Q: What does DFT (r2SCAN) give for the (100) surface plane of SrPdCuAsSb (P4/nmm, no. 129) (4.5 Å thick film)?
A: The work function is 4.1 eV.

Task: estimate the r²SCAN+D3(BJ) result for a neutral Se vacancy (site 7 of 7) in In4Ga4Se7Te (P1) (32-atom cell).
Answer: calculated widest gap near the Fermi level 0.570 eV and calculated gap between filled and empty levels 0.570 eV

Q: What does DFT (r2SCAN) give for the (110) surface of LiMgN (F-43m) (3.5 Å film)?
A: The ionization potential is 3.4 eV.

Task: estimate the hybrid DFT (HSE06) result for the (101) surface plane of Ti6CBi2 (I4/mmm, no. 139) (19.4 Å thick film).
Answer: work function 4.0 eV

Task: estimate the DFT (r2SCAN) result for Mg_{Li} in LiO (C2/m, no. 12) (Mg doping level: 12.5%) (remark: doubtful).
Answer: calculated widest gap near the Fermi level 1.947 eV
As measured, undoped LiO (P63/mmc) has an optical gap of 3.0 eV (powder, 295 K, UV/Vis diffuse reflectance).

Q: What does r²SCAN+D3(BJ)-ATM give for S_{Te} in In4BiTe2 (I41/amd, no. 141) (site fraction 1/8)?
A: The substitution energy is -0.3 eV.

Task: estimate the hybrid DFT (HSE06) result for Bi3InS6 (Cm, no. 8).
Answer: calculated widest gap near the Fermi level 1.483 eV and calculated gap between filled and empty levels 1.483 eV

Task: estimate the TM result for CuMoO4-III (P-1) (remark: not the ground state).
Answer: largest spin moment on one atom 0.637 μB

Q: What does hybrid DFT (HSE06) give for a neutral La vacancy (next to 2 As, 3 S and 1 Se) in La6As2SeS3 (C2/m) (36-atom cell, from the pure elements) (remark: doubtful: it includes the strain energy of another functional's geometry)?
A: The formation energy is 3.1 eV.

Q: What does hybrid DFT (HSE06) give for the (010) surface plane of Cu2ZnSiS3Te (Cm, no. 8) (3.8 Å thick film)?
A: The ionization potential is 6.1 eV.

Q: What does DFT-PBEsol give for a neutral Ti-on-Al antisite in TiAlN2 (I-42d) (32-atom cell)?
A: The density of states within about 0.4 eV of the Fermi level is 0.469 states/eV per atom.

Task: estimate the HISS result for the (110) surface plane of Rh4Co (I4/m, no. 87) (8.3 Å thick film).
Answer: density of states within about 0.2 eV of the Fermi level 0.345 states/eV per atom, spin polarisation near the Fermi level -49.75 % and largest spin moment on one atom 2.493 μB